Calculated properties

[GGA-PBEsol] Ru₆PtNi₂ (P-3m1), at 6 gigapascals: atomic volume = 13 A^3/atom
[r²SCAN] Ni₂CuIn₂ (P-3m1), -1.5% biaxial strain parallel to (0001): atomic volume = 16 A^3/atom
[r²SCAN] MgIr₂Sn₂ (Pmmn): atomic volume = 19 A^3/atom
[PET-OMat-S (machine-learned potential)] HgCdSeTe (P-4m2): atomic volume = 33 A^3/atom
[r²SCAN] Zr₂Ti₂CrN₅ (Cm), all spins aligned parallel: atomic volume = 10 A^3/atom
[GGA-PBEsol] Hf5Zn3 (P4/mmm), -1% biaxial strain in the (001) plane: atomic volume = 18 A^3/atom
[MACE-MPA-0 (machine-learned potential)] PbHfSiO₅ (C2/c), -1.5% biaxial strain parallel to (100): atomic volume = 14 A^3/atom
[GGA-PBEsol] Ir12FeCo2 (I4/m): atomic volume = 13 A^3/atom
[r²SCAN] potassium hexafluoroantimonate (KSbF₆) (Fm-3m): atomic volume = 23 A^3/atom
[GGA-PBEsol] Sb₂CrO₂S₃ (I4/mmm), AFM stacking of FM (110) layers: atomic volume = 16 A^3/atom
[SevenNet-l3i5 (machine-learned potential)] TlCdCrBr₆ (P312): atomic volume = 34 A^3/atom
[PBEsol+D3] CH₆N₄O₄ (P2₁/c), at 2 gigapascals: atomic volume = 8 A^3/atom [observed: CH6N4O4 (P21/c) at ambient pressure: volume = 9.09 Å³/atom (296 K, diffraction)]
[r²SCAN] ZnBH5 (C2/c): atomic volume = 8 A^3/atom
[GGA-PBEsol] Ta₄Cr₃C₇ (R3), 120° spin configuration: atomic volume = 10 A^3/atom
[r²SCAN] Ge₂Si₂C (Imm2), at 12 gigapascals: atomic volume = 16 A^3/atom
[HSE] NpPd2Si2 (I4/mmm) (remark: not the ground state): atomic volume = 17 A^3/atom
[r²SCAN+SOC] Ca₂MgAuN (P4/mmm): atomic volume = 20 A^3/atom
[SevenNet-l3i5 (machine-learned potential)] Rb₂CuAuCl₂Br₄ (I4/mmm): atomic volume = 32 A^3/atom
[HSE12s] CdSn₄Se₅ (I4/mmm): atomic volume = 27 A^3/atom
[MACE-MPA-0+D3(BJ) (machine-learned potential)] P3Cl14Br (I4/m): atomic volume = 27 A^3/atom
[CHGNet 0.3.0 (machine-learned potential)] Sr3Ca3HfO8 (C2/m): atomic volume = 16 A^3/atom
[r²SCAN50] BaSrBiSbO₆ (F-43m): atomic volume = 15 A^3/atom
[SCAN+rVV10] KP3O8 (C2/m): atomic volume = 12 A^3/atom
[MACE-MPA-0 (machine-learned potential)] WTi₃O₈ (Immm), -2.4% biaxial strain parallel to (001): atomic volume = 11 A^3/atom